DFT results

r²SCAN + T-matrix and Boltzmann transport run on cubic boron monophosphide, F dopant on a P site, 1E20 defects/cm3, defect charge +1 e, 1 unpaired e⁻, F relaxed away from the ideal site, free-carrier scattering not included (remark: this method missed its lab check on dopants that give free carriers; leaves out scattering by the defect's spin or reorientation) finished: mode-averaged phonon-defect scattering rate at ν = 1.5 THz = 0.33 ns⁻¹, mode-averaged phonon-defect scattering rate at ν = 2 THz = 1.1 ns⁻¹, mode-averaged phonon-defect scattering rate at ν = 3 THz = 8.6 ns⁻¹, mode-averaged phonon-defect scattering rate at ν = 4 THz = 160 ns⁻¹, mode-averaged phonon-defect scattering rate at ν = 6 THz = 110 ns⁻¹, mode-averaged phonon-defect scattering rate at ν = 8 THz = 150 ns⁻¹
transition-state theory on r²SCAN+rVV10 run on clean Mo(110), reaction MoCl5 → MoCl4* + Cl* at a full inhibitor layer of diethyl disulfide (bound by Et2S2 → 2 C2H5S*; 2.6 per nm²), lateral cell area 1.54 nm², under 10 Pa of gas (remark: not checked against measurements; an upper limit; the adsorbed precursor is ionized, so this holds only at about one per cell; the inhibitors move aside, over an unknown barrier; with estimated vibrations) finished: log10 of the net turnover frequency in s⁻¹ at 250 °C, neglecting competing reactions = 4.1, log10 of the net turnover frequency in s⁻¹ at 400 °C, neglecting competing reactions = 4.1, log10 of the net turnover frequency in s⁻¹ at 550 °C, neglecting competing reactions = 4.0
rev-vdW-DF2 run on CO* dissociation to C* and O* on the Ru(0001) surface in the presence of preadsorbed oxygen (11.8 atoms/nm²), surface cell area 1.02 nm² (remark: this method missed its lab check on clean surfaces' barriers) finished: reaction barrier measured from the adsorbed reactant = 3.91 eV, reverse activation barrier from the separately adsorbed products = 1.67 eV, transition-state energy referenced to the vapour-phase reactant = 2.25 eV, ΔE_TS relative to the clean surface (gas-phase reference for both) = 2.25 eV
RPBE//r²SCAN+rVV10 run on clean Si0.75Ge0.25(001)-(2×1) surface, pseudomorphically strained to Si (−1.0% strain), reaction PH3(g) → PH2* + H* (dissociative adsorption) at the two atoms of one dimer (bare Ge and bare Ge), 2.36 nm² surface cell (remark: r2SCAN+rVV10 missed its lab check on barriers; one random arrangement of the alloy) finished: E_TS relative to separated reactants = 0.46 eV, energy barrier of the reverse step = 1.34 eV
rev-vdW-DF2 run on CO2 on Pt(111) (remark: this method missed its lab check on binding energies) finished: harmonic Gibbs free energy of adsorption at 10 Pa and 200 °C = 0.77 eV, harmonic Gibbs free energy of adsorption at 10 Pa and 300 °C = 0.96 eV, harmonic Gibbs free energy of adsorption at 10 Pa and 400 °C = 1.15 eV
harmonic transition-state theory on optB88-vdW//rev-vdW-DF2 run on elementary step cyclo[C(CCH)CHCHCHCH]* → cyclo[C(CCH)CCHCHCH]* + H* on the Al/Co-terminated CoAl(110) surface (remark: the same calculation in rev-vdW-DF2 missed its lab check on barriers) finished: log10 of the forward rate constant in s⁻¹ at 200 °C = 8.0, log10 of the forward rate constant in s⁻¹ at 300 °C = 9.0, log10 of the forward rate constant in s⁻¹ at 400 °C = 9.7, lg(k_rev/s⁻¹) at 300 °C, site-normalised, unit coverages = 7.4
r²SCAN on HSE06 geometries run on wurtzite ZnO (space group P63mc), vacancy of Zn, charge -1, spin 1/2, about Cs symmetry, nucleus: Zn with 4 O at 1.96 to 1.99 Å, 3.55 Å from the atom with the most spin, mean of 2 alike (remark: the isotropic part lacks core polarization) finished: a_iso(⁶⁷Zn) = -2.03 MHz, ⁶⁷Zn dipolar hyperfine coupling T (A∥ = a_iso + 2T) = -0.02 MHz
r²SCAN+rVV10 run on freestanding HfO2 membrane with (-111) faces and 6 cation layers, derived from the monoclinic P21/c polymorph, 2 substitutional Lu (surface-layer Hf site) and 1 V_O per 44 Å² supercell, clean slab (remark: not checked against measurements; the k-mesh can miss a band edge; 4f levels left out) finished: dopant-side surface ionization potential = 5.95 eV, ionization energy (IE) on the side opposite the dopants = 6.84 eV, electron affinity χ on the dopant side = 1.89 eV, χ (surface far from the dopants) = 2.78 eV, calculated E_g (counting any surface states) = 4.06 eV
ωB97X-D3(BJ) run on the gas-phase abstraction RhF6 + SiH3 → RhF5 + SiH3F finished: Rh–F bond distance (reacting bond, first reactant) = 1.81 Å, Mayer bond order of the first reactant's reacting rhodium–fluorine bond = 0.90, Rh Hirshfeld charge (first reactant) = 1.05 e
ωB97M-V/SMD//B3LYP-D4 run on water attack on cluster-modeled HfO2 (Hf(OH)2F-OHf(OH)3) with Hf-O bond rupture in aqueous solution, hydrolytic cleavage in neat water with 3 additional explicit waters (remark: this method missed its lab check; the metal has fewer neighbors than in many solids, so may react far more easily than its film; the metal may hold too few waters; ωB97M-V's barriers on metals are below measured ones; forms with a further bridge, which can be much lower, were left out) finished: overall free-energy barrier ΔG‡ (25 °C, largest climb from the reactants or any earlier minimum) = 59.4 kJ/mol, log10 of the Eyring rate constant per bond (s⁻¹) in pure water at 25 °C = 2.4
RPBE//rev-vdW-DF2 run on reaction (Cp)* → cyclo[CCHCHCHCH]* + H* on Si-terminated PtSi(011) (axes b < a < c) (remark: not checked against measurements) finished: surface reaction energy ΔE, each adsorbate in its own cell = -0.25 eV
ωB97M-V//ωB97X-D3(BJ) run on Cl-loss channel forming SnClI⁻ in DEA to gaseous SnCl2I (remark: not checked against measurements) finished: thermochemical onset at 0 K = 0.23 eV
ωB97M-V//ωB97X-D3(BJ) run on gas-phase dissociative ionization e⁻ + RhH(chd) → RhH⁺ + chd + 2 e⁻, chd: 1,3-cyclohexadiene (remark: not checked against measurements; far from the other functionals) finished: thermochemical onset at 0 K = 10.22 eV
DD-PBE0 on HSE06 geometries run on diamond cubic elemental silicon (space group Fd-3m), monovacancy, charge -1, spin 1/2, about C2v symmetry, nucleus: Si with 4 Si at 2.36 to 2.38 Å, 4.05 Å from the atom with the most spin, mean of 2 alike (remark: not the lowest state that a search found; the ground state is unsure; rough, as it's sensitive to the k-mesh; the isotropic part lacks core polarization) finished: A_iso(²⁹Si) = -21.0 MHz, anisotropic part b of the silicon-29 hyperfine interaction (where A∥ = a + 2b) = -3.78 MHz
rev-vdW-DF2 on r²SCAN+rVV10 geometries run on glassy Al2O3, reaction Al-O + CH3OH → Al-OCH3 + H-O of one molecule with one Al-O bond, breaking one 1.72 Å bond picked to give a low-energy product, where the target Al has 4 bonds to O and the outgoing O has 3 to Al, the breaking one meeting the others at 127° and 148° (remark: the same calculation in r2SCAN+rVV10 missed its lab check on reaction energies; a learned potential made the glass; other bonds change too; the search is unsure in glasses with a metal; the molecule falls apart with no barrier; the attacked bond doesn't fully break) finished: Δ_rE relative to the infinitely separated molecule and glass, negative if exoergic = 0.42 eV
ωB97M-V//ωB97X-D3(BJ) run on the gas-phase dissociation BCl3(NHMe2)⁺ (in loosely held pieces) → BCl2(NHMe2)⁺ + Cl (remark: not checked against measurements) finished: dissociation energy at 0 K = 0.98 eV
r²SCAN on r²SCAN+rVV10 geometries run on clean Ir(111), surface Ir atom (bonded to 9 Ir, and to F of the adsorbate; level with the adsorbate-free surface's top heavy atom; one of 3 alike) beside intact adsorbed MoF6, adsorbed at a surface density of 0.98 × 10¹⁴ per cm² (remark: partly dissociated, with a bond stretched by over 18%) finished: net Bader charge of the iridium atom in the ground state = 0.21 e, Ir Bader charge (core-hole state, incl. hole charge) = 0.04 e, spread of the Ir 4f7/2 initial-state shifts across like atoms (highest minus lowest) = 0.09 eV
LAK on r²SCAN geometries run on amorphous indium gallium zinc oxide with an atomic ratio of In:Ga:Zn = 1:3:2, O atom (neighbours Ga at 1.88 Å (which has 4 O), Zn at 2.05 Å (4 O), Zn at 2.10 Å (5 O), Zn at 2.14 Å (5 O); 2.47 Å from the defect) at an O vacancy (charge +1; the missing O was bonded to 3 Ga; nearest metals Ga at 1.7 Å, Ga at 1.7 Å, Zn at 3.1 Å, Ga at 3.3 Å and Zn at 3.3 Å) (remark: not checked against measurements; a learned potential made the glass; this form is never the stable one in HSE06) finished: Fermi contact coupling A_iso of ¹⁷O = -49.9 MHz, ¹⁷O HFC tensor principal value of least magnitude = -39.5 MHz, ¹⁷O hyperfine coupling A_yy (intermediate-magnitude principal value) = -40.4 MHz, ¹⁷O HFC tensor principal value of greatest magnitude = -69.8 MHz
DFT (r2SCAN) run on fluorite CoSi2 Σ11 (113)[1-10] symmetric tilt boundary with Co replacing Si, solute concentration per unit boundary area: 2.13 nm⁻² (remark: the functionals differ on the solute's moment) finished: magnetic moment at the Co solute site = 0.68 Bohr magnetons
harmonic transition-state theory on optB88-vdW//rev-vdW-DF2 run on reaction AlH(CH3)2F* + IrF5* → Ir(CH3)F5* + AlH(CH3)F* on the Al/Ir-terminated IrAl(110) surface (remark: the same calculation in rev-vdW-DF2 missed its lab check on barriers; a bond is so stretched that an adsorbate may be little more than its pieces; the barrier may be far too high, as the path may not begin at the reactant's lowest pose; only an estimate, as no saddle converged) finished: log10 of the forward reaction rate per site in s⁻¹ at unit coverages and 200 °C = -6.6, log10 of the forward reaction rate per site in s⁻¹ at unit coverages and 300 °C = -3.0, log10 of the forward reaction rate per site in s⁻¹ at unit coverages and 400 °C = -0.4, lg(k_rev/s⁻¹) at 300 °C, site-normalised, unit coverages = 3.5
DFT (r2SCAN) run on NiAl (space group Pm-3m), (111) surface, 16.5 Å slab, with a stepped cut in a cell of 4.05 × 7.01 Å finished: workfunction = 4.51 eV; vs observed: NiAl (CsCl structure (B2), Pm-3m): work function = 4.81 eV ((110) face, photoemission low-energy cutoff)
DFT (r2SCAN) run on alpha-quartz silicon(IV) oxide, Zr–O defect pair (Zr_Si–O_i), net charge -2 e (remark: such values missed their lab check) finished: defect-induced change in the 1s binding energy of one oxygen atom 0.6 Å from the center of the defect (initial-state model, relative to the perfect crystal) = -3.24 eV, defect-induced change in the 1s binding energy of one oxygen atom 2.2 Å from the center of the defect (initial-state model, relative to the perfect crystal) = -1.54 eV, defect-induced change in the 1s binding energy of one oxygen atom 2.3 Å from the center of the defect (initial-state model, relative to the perfect crystal) = -3.81 eV, defect-induced change in the 1s binding energy of one oxygen atom 2.6 Å from the center of the defect (initial-state model, relative to the perfect crystal) = -1.76 eV, defect-induced change in the 1s binding energy of one oxygen atom 2.7 Å from the center of the defect (initial-state model, relative to the perfect crystal) = -3.07 eV, defect-induced change in the 1s binding energy of one oxygen atom 3.2 Å from the center of the defect (initial-state model, relative to the perfect crystal) = -2.33 eV
HSE06 on r²SCAN geometries run on amorphous indium gallium zinc oxide with an atomic ratio of In:Ga:Zn = 1:1:4, O atom (bonded to 1 In and 3 Zn; 3.47 Å from the defect) at an O vacancy holding one H (charge -1; as H on metal; the missing O was bonded to 1 In and 3 Zn; nearest metals Ga at 1.5 Å, In at 1.8 Å, Zn at 2.5 Å, Zn at 2.6 Å and Zn at 3.3 Å) (remark: such values missed their lab check; a learned potential made the glass; metals trap two of the electrons, and in HSE06 such forms are almost never as stable as charge +1) finished: electric quadrupole coupling constant C_Q of the O-17 nucleus = -1.95 MHz
HSE06 + transition-state theory with a kT/h prefactor run on vacant O site near the boundary between non-crystalline SiO2 and non-crystalline InGaZnO4, 3.1 Å into the amorphous InGaZnO4 from interface 2, total charge +1, reaction: H in the O vacancy → the vacancy + H on a nearby anion (remark: one path at one site in one model; not checked against measurements) finished: lg(k_f/s⁻¹), ZPE-corrected, at 125 °C = 1.1, lg(k_f/s⁻¹), ZPE-corrected, at 400 °C = 6.1
ωB97M-V//ωB97X-D3(BJ) run on gas-phase dissociation 2-C5F8⁺ → CF3CCCF2 + CF3⁺, parent molecule: octafluoro-2-pentyne (remark: not checked against measurements) finished: dissociation energy at 0 K = 0.86 eV
DD-PBE0 on HSE06 geometries run on β-gallium sesquioxide (space group C2/m), O self-interstitial, charge +1, spin 1/2, about C1 symmetry, nucleus: Ga with 6 O at 1.90 to 2.03 Å, 2.0 Å from the atom with the most spin finished: e²qQ/h for ⁶⁹Ga = -5.52 MHz, atomic spin population (Voronoi partitioning) = 0.001 electrons
hybrid DFT (HSE06) run on zinc-blende gallium monoarsenide, Cl dopant on an As site, charge +1, spin 1/2, about C3v symmetry, nucleus: As with 4 Ga at 2.44 to 2.46 Å, 2.46 Å from the atom with the most spin, mean of 3 alike (remark: this charge is never the stable one; the isotropic part lacks core polarization; in a test radical the isotropic part was over 25% off the all-electron value) finished: A_iso(⁷⁵As) = 127 MHz, ⁷⁵As anisotropic HFCC (A∥ − A_iso)/2 = 14.8 MHz
HISS run on 4H-carborundum, Mn dopant on a Si site, Si_h site, net magnetic moment 2 μB when the charge is +1 and 3 μB when it is 0 finished: generalised configuration coordinate offset ΔQ between the +1 and 0 charge states = 0.77 amu^½ Å, max. atomic displacement, +1/0 = 0.09 Å
r²SCAN on r²SCAN+rVV10 geometries run on bare RuAl(110) surface, surface Ru atom (bonded to H, 6 Al and 4 Ru; level with the adsorbate-free surface's top heavy atom) beside reacted dicobalt hexacarbonyl tert-butylacetylene (split into C10H9Co2O4 (on Al and Ru), 2 × CO (on Ru) and H (on Ru)), adsorbed at a surface density of 1.00 × 10¹⁴ per cm² (remark: other products may be lower) finished: net Bader charge of the ruthenium atom in the ground state = -1.59 e, Ru Bader charge (core-hole state, incl. hole charge) = -1.48 e
HSE06 on r²SCAN+rVV10 geometries run on unsupported (011) nanosheet comprising 8 cationic layers of orthorhombic Pca21-ZrO2, polar c axis, 3 NH substituting for O per face in a 38 Å² surface cell (remark: not checked against measurements; includes the effect of the field from its faces' net charge; it may have no barrier to the lower form; rough, as the bare film leaves this phase; only metastable) finished: reaction energy relative to the bare film per O replaced by NH, with NH3 consumed and H2O released (negative if favorable) = 1.265 eV
r²SCAN-D4//ωB97X-D3(BJ) run on the gas-phase dissociative electron attachment e⁻ + MnBr(CO)2 → MnBr(CO)⁻ + CO (remark: not checked against measurements) finished: thermochemical onset at 0 K = -0.65 eV
HSE06-D3(BJ)//r²SCAN+rVV10 run on a-Si3N4 (F: 4.3 nm⁻², NH: 4.3 nm⁻²), reaction Mo(CO)6 → MoC6O6* (in which the surface's Si-N bond parts), 1.16 nm² supercell (remark: r2SCAN+rVV10 missed its lab check on barriers; its edge-sharing tetrahedra may be unusually reactive; one patch of a glass that a learned potential made; the slab has a lower form) finished: energy barrier with respect to the adsorbed state = 2.06 eV, E_TS relative to the separated reactants = 1.37 eV